DFT results

[HSE06+D3] BaCuSeF (P4/nmm): formation energy from the elements = -2.29 eV/atom
[AM05] cubic boron monoarsenide: formation energy from the elements = -0.04 eV/atom
[rVV10] alpha-iron tetraphosphide: formation energy from the elements = -0.34 eV/atom
[vdW-DF2] zinc-blende copper monofluoride: formation energy from the elements = -1.16 eV/atom
[r2SCAN+rVV10] calcium zinc oxysulfide (CaZnOS) (P6_3mc): formation energy from the elements = -2.12 eV/atom
[SCAN] caesium antimony bromide (Cs3Sb2Br9) (P-3m1): formation energy from the elements = -1.32 eV/atom
[HSEsol] LiNb3O8 (P21/c): formation energy from the elements = -2.78 eV/atom
[r2SCAN+rVV10] chromium gallium carbide (Cr2GaC) (P6_3/mmc): formation energy from the elements = -0.12 eV/atom
[r2SCAN+rVV10] barium boride (BaB6) (Pm-3m): formation energy from the elements = -0.52 eV/atom; vs experiment: formation enthalpy = -79.6 kcal/mol, or -0.493 eV/atom (298 K)
[DFT-PBEsol] KBOC (K3B6O10Cl) (R3m): formation energy from the elements = -2.44 eV/atom
[optB88-vdW] Cr3Si (Pm-3n): formation energy from the elements = -0.27 eV/atom; vs experiment: formation enthalpy = -138.1 kJ/mol
[DFT (r2SCAN)] SrBi2O6 (P-31m): formation energy from the elements = -1.49 eV/atom
[B3LYP] rhombohedral tetraboron carbide: formation energy from the elements = -0.05 eV/atom; vs experiment: formation enthalpy = -71 kJ/mol (298 K)
[DFT-PBEsol] TlBiTe2 (R-3m): formation energy from the elements = -0.28 eV/atom
[vdW-DF3-opt2] palladium thiophosphate (Pd3P2S8) (P-3m1): formation energy from the elements = -0.32 eV/atom
[DFT-PBE] MgCu2 (Fd-3m): formation energy from the elements = -0.15 eV/atom; vs experiment: formation enthalpy = -35 kJ/mol (by solution calorimetry in liquid aluminium)
[PET-OMat (a learned potential that was trained on PBE), at its own relaxed structure and not DFT's] rock-salt NaCl: formation energy from the elements = -1.81 eV/atom; vs experiment: formation enthalpy = -411 kJ/mol (298 K, thermochemical table)
[revTPSS] Re2Al (I4/mmm): formation energy from the elements = -0.24 eV/atom
[optB88-vdW] famatinite-type Cu3SbSe4: formation energy from the elements = -0.17 eV/atom; vs experiment: formation enthalpy = -0.2314 eV/atom (powder, 298 K, EMF)
[DFT (r2SCAN)] orthorhombic barium diiodide: formation energy from the elements = -2.08 eV/atom; vs experiment: formation enthalpy = -602 kJ/mol (298 K)
[HSE06+D3] cadmium monoantimonide (CdSb) (Pbca): formation energy from the elements = -0.04 eV/atom; vs experiment: formation enthalpy = -14.4 kJ/mol, or -0.0746 eV/atom (298 K)
[hybrid DFT (HSE06)] platinum(IV) selenide (PtSe2) (P-3m1) (remark: it relaxed far from the starting structure): formation energy from the elements = -0.49 eV/atom
[DFT (r2SCAN)] zinc-blende GaSb (F-43m): formation energy from the elements = -0.23 eV/atom; vs experiment: formation enthalpy = -43.9 kJ/mol (298 K)
[hybrid DFT (HSE06)] CrB-type ZrNi: formation energy from the elements = -0.45 eV/atom; vs experiment: formation enthalpy = -0.503 eV/atom (powder, calorimetry)